First-principles data

Compound	Symmetry	System	observed	Theory	Result
Zn2GeO4	Pnma	-	Zn2GeO4 (R-3): volume 13.41 Å³/atom (diffraction)	r2SCAN	mean atomic volume 13 Å³/atom
NaPb3O6	R3	-	-	vdW-DF-cx	mean atomic volume 15 Å³/atom
dimorphite (As4S3)	Pnma	(101) surface	-	r²SCAN+rVV10	E_surf 0.1 J/m^2
Sc4Al4O11	P1	-	-	AMSET without the carriers' screening of phonons (r²SCAN's bands fitted to HSE06's, with spin-orbit coupling)	relative contribution of polar optical phonons to electron scattering in the pure crystal at 900 K 98 %; n-type power factor anisotropy at 900 K (AMSET, best-axis peak over worst-axis value at the same doping) 2.8; AMSET-calculated best-axis power factor (PF) at 900 K, maximized over electron concentration 1.9 μW/(cm K²); electrical conductivity at an electron concentration of 10¹⁹ cm⁻³ and 900 K (AMSET) 1 S/cm; electron mobility at n = 10¹⁹ cm⁻³ and 900 K (AMSET) 0.0 cm2/V·s